Simulation summary

Calculations on trigonal silver fulminate (AgNCO) (pressure: 12 GPa) with DFT-PBEsol yield a lowest zone-centre optic mode frequency (negative when imaginary) of -41.00 cm^-1, a mean electronic dielectric constant ε∞ of 5.065, a long-wavelength refractive index n∞ averaged over polarisation directions of 2.251 and a refractive index difference ne − no of 0.627. Calculations on Cu₂AuPtPd (Cm, #8) with vdW-DF3-opt1 yield a density of states within about 0.2 eV of the Fermi energy of 0.433 states/eV per atom. With AM05, we obtain for rutile SnO₂ (uniaxial [110] strain of +1.6%) a theoretical band gap of 0.85 eV. Experiment gives unstrained SnO2 (P42/mnm) a band gap of 3.54 eV. With DFT (LDA), we obtain for BaCaCuIn (R3m) a theoretical band gap of 0.00 eV. With SevenNet-l3i5+D3(BJ) (machine-learned potential), we obtain for HfP₂O₆F₂ (P3̄m1, #164) a single-crystal elastic constant C44 of 22.14 GPa and a ν_VRH of 0.191. With DFT-PBEsol, we obtain for Cs₂SiCl₄Br₂ (I4/mmm, #139) a single-crystal elastic constant C33 of 14.75 GPa, a single-crystal elastic constant C44 of 6.91 GPa, a ν_VRH of 0.265, a longitudinal acoustic velocity (polycrystalline average) of 2.309 km/s, a transverse sound velocity vt of the polycrystalline aggregate of 1.305 km/s and a ΘD (elastic) of 138.3 K. With hybrid DFT (HSE06), we obtain for Zn₅Cd₂BeTe₈ (R3m, #160) a length of lattice vector a of 4.367 Å, a cell length c of 86.28 Å, a crystal density of 5.529 g cm⁻³ and a mean distance to the closest neighbouring atom of 2.641 Å. With MACE-MPA-0 (machine-learned potential), we obtain for Mo₂Ti₃ (R3̄m, #166) (+2% equibiaxial strain in (0001), other strain components zero) a lowest zone-centre optic mode frequency (negative when imaginary) of 159.3 cm^-1. Calculations on SrSi₂ (P6₃/mmc, #194) with PBEsol+D3(BJ) yield a density of states within about 0.2 eV of the Fermi energy of 0.288 states/eV per atom. Calculations on PtHf₂S₆ (P3̄m1, #164) (uniaxial [112̄0] strain of -2%) with HSE06+D3 (remark: without LO-TO splitting) yield a highest Γ-point phonon frequency of 354 cm^-1. Calculations on Be3N2 (P63/mmc) with hybrid DFT (HSE06) yield a length of lattice vector a of 2.828 Å, a cell length c of 9.698 Å, a crystal density of 2.721 g cm⁻³, a mean distance to the closest neighbouring atom of 1.680 Å, a min. Be–1NN distance of 1.633 Å and a longest Be–X distance (X = first-shell neighbor) of 1.800 Å. As measured, it has a = 2.841, c = 9.693 Å (diffraction) and a density of 2.71 g/cm³ (β, hexagonal, theoretical (X-ray) density). Calculations on Al₃Rh₄Ti (P4/mmm, #123) with DFT-PBEsol (remark: without LO-TO splitting) yield a highest Γ-point phonon frequency of 374 cm^-1. With DFT-PBEsol, we obtain for Mg2Si (P4/nmm) a B0 of 56 GPa. Experiment gives Mg2Si (Fm-3m) a bulk modulus of 55 GPa. With WC, we obtain for NaYAs2O7 (C2) a V/N of 14.5 Å^3/atom. With AM05, we obtain for Cu₂LuYTe₄ (P2/m, #10) a theoretical minimum direct energy gap of 0.574 eV. With MACE-MPA-0 (machine-learned potential), we obtain for Ni₃Cu₃Pt₂ (Fmmm, #69) a V/N of 12.5 Å^3/atom.